Al2HfS5 [P-3m1, trigonal]
functional: r²SCAN+rVV10
volume: 21 Å³ per atom

Ba2Bi3 [Immm, orthorhombic], no spin
functional: r²SCAN
volume: 39 Å³ per atom
measured: Ba2Bi3 (Immm): volume = 38.43 Å³/atom (293 K, diffraction)

RuIrSe4 [P2/m]
functional: r²SCAN+rVV10
volume: 19 Å³ per atom

aluminium phosphate [P-4m2, tetragonal]
functional: r²SCAN
volume: 10 Å³ per atom
measured: AlPO4 (P3121): volume = 12.89 Å³/atom (diffraction)